Computed values

| Crystal | Space group | System | Functional | Result | measured |
|---|---|---|---|---|---|
| In4AsP3 | Pm-3m | -2% uniaxial strain along [110] | r²SCAN | D(E) averaged from about 0.2 eV below to about 0.2 eV above EF 0.540 states/eV per atom; E_strained − E_unstrained 2.596 meV per atom; tension-positive uniaxial stress -2.000 GPa | - |
| Hf2Cr3Mn | R-3m | +3.6% uniaxial strain along [11-20] | vdW-DF3-opt1 | D(E) averaged from about 0.2 eV below to about 0.2 eV above EF 0.706 states/eV per atom; E_strained − E_unstrained 11.22 meV per atom; tension-positive uniaxial stress 7.023 GPa | - |
| TaSn | P213 | - | r²SCAN | D(E) averaged from about 0.2 eV below to about 0.2 eV above EF 0.334 states/eV per atom | - |
| L12 Mn3Ge | Pm-3m | -2% biaxial strain in the (001) plane | optB86b-vdW | D(E) averaged from about 0.2 eV below to about 0.2 eV above EF 1.121 states/eV per atom; avg. Fermi velocity vF 1.916 10⁵ m/s; electron spin polarization in an energy window around EF 52.92 %; max. atomic spin moment ms 1.707 μB; E_strained − E_unstrained 4.055 meV per atom; average in-plane stress (tensile positive) -3.319 GPa | unstrained Mn3Ge (Pm-3m): ordered moment 0.87 μB (powder, for Mn, saturation magnetisation per Mn) |